DFT results

We ran DFT (r2SCAN) on SiGe (space group P63mc) and found that its lattice constant a is 3.903 Å and its lattice constant c is 19.38 Å. When LaScPt₂Ge₂ (space group C2/m) is calculated with DFT (PBEsol), the lattice constant a is 7.562 Å, the lattice constant b is 4.353 Å, the lattice constant c is 7.058 Å, the density is 10.28 g/cm³, the mean distance to the nearest neighbour is 2.696 Å and the mean distance from La to its 14 nearest neighbours is 3.321 Å. We ran DFT (r2SCAN) on Nb substituting for Mg in Mg2Si (space group Fm-3m) (3.85% Nb) and found that its lattice constant a is 6.323 Å, its mean distance from the doped site to its 4 nearest neighbours is 2.651 Å and its change in volume per atom is -0.692 %. When As replacing Se in BeCu₂SiSe₄ (space group I4̄2m) (25% As-doped) is calculated with DFT (r2SCAN), the lattice constant a is 5.241 Å, the lattice constant c is 11.43 Å, the mean distance from the doped site to its 4 nearest neighbours is 2.310 Å and the change in volume per atom is -0.561 %. When Cu substituting for Pd (site 5 of 5) in MnPd12Au3 (space group P4/mmm) (1 in 24) is calculated with DFT (r2SCAN), the lattice constant a is 3.927 Å, the lattice constant c is 15.86 Å, the mean distance from the doped site to its 12 nearest neighbours is 2.771 Å and the change in volume per atom is -0.629 %. When Tl replacing Si (site 1 of 2) in B₃Si (space group Imma) (sublattice concentration 1/16) is calculated with DFT (r2SCAN), the lattice constant a is 8.400 Å, the lattice constant b is 12.67 Å, the lattice constant c is 6.234 Å, the mean distance from the doped site to its 2 nearest neighbours is 2.181 Å and the change in volume per atom is 1.778 %. We ran DFT (r2SCAN) on TiNb2C (space group P63/mmc) and found that its lattice constant a is 3.087 Å, its lattice constant c is 14.66 Å, its density is 6.745 g/cm³, its mean distance to the nearest neighbour is 2.389 Å and its shortest distance between two atoms is 2.192 Å. We ran DFT (r2SCAN) on Y3AsTe2 (space group P-3m1) and found that its lattice constant a is 4.249 Å and its lattice constant c is 10.65 Å. We ran DFT (r2SCAN) on Fe substituting for Mg in NiAs-type MgTe (space group P63/mmc) (1 in 36) and found that its lattice constant a is 4.207 Å, its lattice constant c is 6.846 Å, its mean distance from the doped site to its 6 nearest neighbours is 2.916 Å and its change in volume per atom is -0.341 %. We ran DFT (PBEsol) on a (0001) slab of Mg₄PdZn₂ (~7 Å thick, indexed on the ordered crystal's axes) and found that its lattice constant a is 4.520 Å, its mean distance to the nearest neighbour is 2.719 Å and its height between the outermost atoms is 5.385 Å. We ran hybrid DFT (HSE06) on Ca2MgWO6 (space group P21/c) and found that its lattice constant a is 5.404 Å, its lattice constant b is 5.555 Å, its lattice constant c is 9.401 Å, its density is 5.519 g/cm³, its mean distance to the nearest neighbour is 2.011 Å and its β of the conventional cell is 125.0 °. In the lab, it shows a = 5.42, b = 5.548 Å (powder diffraction, on the paper's own axes). We ran DFT (r2SCAN) on Ti substituting for In in InSbF6 (space group C2/m) (1 in 4) (remark: doubtful: the cells may differ in a second way, such as a distortion that only some of them made, so their differences needn't come from the stated change) and found that its lattice constant a is 9.782 Å, its lattice constant b is 6.236 Å, its lattice constant c is 5.429 Å and its change in volume per atom is -4.321 %. When C replacing N (site 3 of 4) in Ta₂Nb₅N₇ (space group P6̄m2) (4.76% C-doped) is calculated with DFT (r2SCAN), the lattice constant a is 2.953 Å, the lattice constant c is 20.14 Å, the mean distance from the doped site to its 6 nearest neighbours is 2.227 Å and the change in volume per atom is 0.245 %. We ran DFT (r2SCAN) on S replacing O in SrLu₂O₄ (strontium lutetium oxide) (space group I4₁/amd) (sublattice concentration 1/16) and found that its lattice constant a is 6.870 Å, its lattice constant c is 9.699 Å, its mean distance from the doped site to its 4 nearest neighbours is 2.671 Å and its change in volume per atom is 2.373 %. We ran r²SCAN+rVV10 on SbTe (space group P3̄m1) and found that its lattice constant a is 4.305 Å and its lattice constant c is 24.24 Å. Measurements on it find a = 4.26, c = 23.9 Å (BiSe type). When MgB4 (space group Pnma) is calculated with DFT (r2SCAN), the lattice constant a is 5.482 Å, the lattice constant b is 4.380 Å and the lattice constant c is 7.400 Å. Measurements on it find a = 5.464, b = 4.428, c = 7.472 Å (diffraction, on the paper's own axes).